rock-salt CaO [Fm-3m] by HSE06@PBE -> theoretical band gap 5.62 eV; vs measured: band gap = 7.0 eV
Ge6O [P-31m], under an applied pressure of 20 GPa by DFT (PBEsol) (remark: doubtful: the k-mesh, or the interpolation on it, may be too coarse) -> density of states within about 0.2 eV of the Fermi level 0.415 states/eV per atom
CaZnAsI [Pmm2] by DFT (PBEsol) -> energy of formation -0.72 eV/atom
ScPb2TaO6 [Amm2] by SevenNet-0+D3(BJ) (machine-learned potential) -> lowest optical phonon at the zone centre (negative if imaginary) 43.31 cm⁻¹
HgZnS2 [P3m1], -3% uniaxial strain along [11-20] by HSE06@PBE -> theoretical smallest direct gap 1.361 eV
Ca2NH [P-3m1], -1% uniaxial strain along [0001] by DFT (PBEsol) -> static permittivity 16.7
HfPt3Si4 [Pm], uniaxial strain ε = +2.4% along [100] by DFT (PBEsol) -> density of states within about 0.2 eV of the Fermi level 0.490 states/eV per atom
Sn2HfRuO6 [C2/m] by TPSS -> theoretical band gap 0.00 eV
TaCrN2 [P-6m2] by MACE-MPA-0 (machine-learned potential) (remark: without LO-TO splitting) -> top optical phonon 487 cm-1
MgZn5O6 [Cm] by DFT (PBEsol) -> theoretical band gap 1.23 eV
InLiO [P4/mmm], ε_biax = +1% in the (001) plane by DFT (PBE) -> theoretical band gap 0.00 eV
Sb4Bi3Br3 [C2/m], under an applied pressure of 2 GPa by DFT (r2SCAN) (remark: doubtful) -> density of states within about 0.2 eV of the Fermi level 0.363 states/eV per atom
Cd3Be3S5Se [P3m1] by PET-MAD-S 1.6 (machine-learned potential) -> volume 20.1 Å³/atom
ordered Zr0.25Ti0.75Si [Pm], ε_biax = +3% in the (100) plane by DFT (PBEsol) -> longest distance from Si to its first shell of neighbours 2.921 Å, strain normal to the (100) plane -1.683 %
Hf2MoNb2N5 [I4mm] by DFT (r2SCAN) -> density of states within about 0.2 eV of the Fermi level 0.380 states/eV per atom
Ni2RhCo [Fm-3m] by DFT (PBE) -> net moment 0.93 μB/atom
Pt2Ni6GeSi7 [Pm], ε_biax = -1% in the (001) plane by DFT (r2SCAN) -> theoretical band gap 0.00 eV
ordered SnS1.5Se0.5 [Cm] by PBE+D3(BJ) -> energy relative to the P21/m order 1.295 meV/atom
ordered W0.5Mo0.5N [Imm2], uniaxial strain ε = +1% along [010] by DFT (PBEsol) -> volume 9.9 Å³/atom
RbSnBr3 [Pm-3m] by DFT (LDA) -> volume 36.8 Å³/atom
rhombohedral perovskite LaAlO3 by DFT (PBEsol) -> lowest optical phonon at the zone centre (negative if imaginary) 25.08 cm⁻¹, mean electronic relative permittivity 4.755; vs measured: electronic permittivity = 4.51 (perovskite, single crystal, FTIR reflectivity with factorized TO-LO fit)
NiTi2 [Fm-3m] by DFT (PBEsol) -> density of states within about 0.2 eV of the Fermi level 1.795 states/eV per atom, mean Fermi velocity 2.177 10⁵ m/s, shear modulus (Hill average) 10.80 GPa, Young's modulus (Hill average) 31.51 GPa, elastic constant C11 165.2 GPa, elastic constant C12 111.1 GPa
MgLa2TiO6 [P4/mmm] by DFT (r2SCAN) -> energy of formation -3.53 eV/atom
B2 FeCo [Pm-3m] by DFT (PBEsol) -> net moment 2.23 μB/atom; vs measured: saturation moment per atom = 2.4 μB (nearly complete atomic order)
B2NP [P3m1] by GFN1-xTB (tight binding) -> bulk modulus 218 GPa
BaTiO3 [Amm2] by PET-MAD-S 1.6 (machine-learned potential) -> volume 13.0 Å³/atom; vs measured: volume = 12.87 Å³/atom (diffraction)
ordered Ga0.5Al0.5P [R3m], ε_biax = -3.6% in the (0001) plane by CHGNet 0.3.0 (machine-learned potential) -> energy relative to the unstrained cell 14.94 meV/atom, mean in-plane stress, positive in tension -3.393 GPa
AlCu [P4/mmm], -2.25% uniaxial strain along [110] by EAM (force field) (remark: doubtful: it relaxed to a cell whose proportions differ from the given one's by over 8%) -> energy relative to the unstrained cell 2.096 meV/atom, uniaxial stress, positive in tension -2.264 GPa
HfSiO4 [F-43m] by TASK (remark: doubtful) -> hole mass (harmonic mean over directions) 2.295 m_e
ordered GeS0.5Se0.5 [Pmn21], ε_biax = -0.8% in the (010) plane by PBE0@PBE -> theoretical band gap 1.78 eV; vs measured: unstrained GeS0.5Se0.5 (alloy, Pnma): band gap = 1.38 eV (polarised absorption and photoreflectance)
MoTeSe [R3m], +1% biaxial strain in the (0001) plane by DFT (PBEsol) -> theoretical band gap 0.51 eV
W2Ni [I4/mmm] by DFT (r2SCAN) -> density of states within about 0.2 eV of the Fermi level 1.265 states/eV per atom, mean Fermi velocity 2.149 10⁵ m/s